Calculated properties

Co₂FePb [Fm3̄m]; DFT (r2SCAN); largest site-resolved magnetic moment 3.19 μB; saturation magnetization 1.25 T; Fermi-level spin polarization magnitude 99 %; energy change from FM to the most stable non-FM ordering 129 meV per magnetic atom
Li8NiTa7O24 [P1]; DFT (r2SCAN) (remark: the magnetic order is undecided); largest site-resolved magnetic moment 0.47 μB; saturation magnetization 0.03 T; energy change from FM to the most stable non-FM ordering 0.0 meV per magnetic atom
Ca₃Co₂Ge₃O₁₂ [Ia3̄d]; r2SCAN+U; largest site-resolved magnetic moment 3.07 μB; saturation magnetization 0.00 T; energy change from FM to the most stable non-FM ordering -11 meV per magnetic atom
Y4ZnN3 [P63/mmc]; DFT (r2SCAN) (remark: the magnetic order is undecided); largest site-resolved magnetic moment 0.11 μB; saturation magnetization 0.05 T; Fermi-level spin polarization magnitude 28 %
V₄Fe₅Zn [P4/mmm]; DFT (r2SCAN); largest site-resolved magnetic moment 2.53 μB; saturation magnetization 0.00 T; Fermi-level spin polarization magnitude 0.00 %
MgZr₂Te₄ [P1̄]; DFT (r2SCAN); largest site-resolved magnetic moment 0.54 μB; saturation magnetization 0.00 T; Fermi-level spin polarization magnitude 0.00 %; energy change from FM to the most stable non-FM ordering -16 meV per magnetic atom
cubic perovskite SrCrO3 [Pm-3m]; DFT (r2SCAN); largest site-resolved magnetic moment 1.59 μB; saturation magnetization 0.00 T; Fermi-level spin polarization magnitude 0.00 %; energy change from FM to the most stable non-FM ordering -79 meV per magnetic atom [measured: SrCrO3 (tetragonal perovskite, P4/mmm): ordered moment 0.8 μB (for Cr, minority tetragonal phase)]
Na7Sr8Mn8TlH48 [Imm2]; DFT (r2SCAN); largest site-resolved magnetic moment 1.56 μB; saturation magnetization 0.17 T; energy change from FM to the most stable non-FM ordering -4 meV per magnetic atom
RhHf₇Zr₈O₃₂ [P1]; DFT (r2SCAN) (remark: the magnetic order is undecided); largest site-resolved magnetic moment 0.52 μB; saturation magnetization 0.02 T; energy change from FM to the most stable non-FM ordering 0.0 meV per magnetic atom
Cd4MnTeSe4 [I-4]; r2SCAN+rVV10; largest site-resolved magnetic moment 4.30 μB; saturation magnetization 0.00 T; energy change from FM to the most stable non-FM ordering -4 meV per magnetic atom
triclinic copper metavanadate; r2SCAN+U+rVV10; largest site-resolved magnetic moment 0.71 μB; saturation magnetization 0.00 T; energy change from FM to the most stable non-FM ordering -6 meV per magnetic atom [measured: ordered moment 0.72 μB (triclinic, for Cu, 0 K, powder neutron diffraction with NMR extrapolation)]
Co₃Pd₅ [P4/mmm]; DFT (r2SCAN); largest site-resolved magnetic moment 2.12 μB; saturation magnetization 0.80 T; Fermi-level spin polarization magnitude 70 %; energy change from FM to the most stable non-FM ordering 12 meV per magnetic atom
Nb₂Cr₄Si₅ [Ibam]; DFT (r2SCAN); largest site-resolved magnetic moment 1.73 μB; saturation magnetization 0.00 T; Fermi-level spin polarization magnitude 0.00 %; energy change from FM to the most stable non-FM ordering -4 meV per magnetic atom
Co₆Pd₅ [P1̄]; DFT (r2SCAN) (remark: the magnetic order is undecided); largest site-resolved magnetic moment 2.17 μB; saturation magnetization 1.10 T; Fermi-level spin polarization magnitude 66 %
RbGd2CuS4 [Cmcm]; DFT (r2SCAN); largest site-resolved magnetic moment 6.95 μB; saturation magnetization 0.00 T; energy change from FM to the most stable non-FM ordering -4 meV per magnetic atom
Ti₆ZnGa [P6̄m2]; DFT (r2SCAN); largest site-resolved magnetic moment 0.72 μB; saturation magnetization 0.01 T; Fermi-level spin polarization magnitude 9 %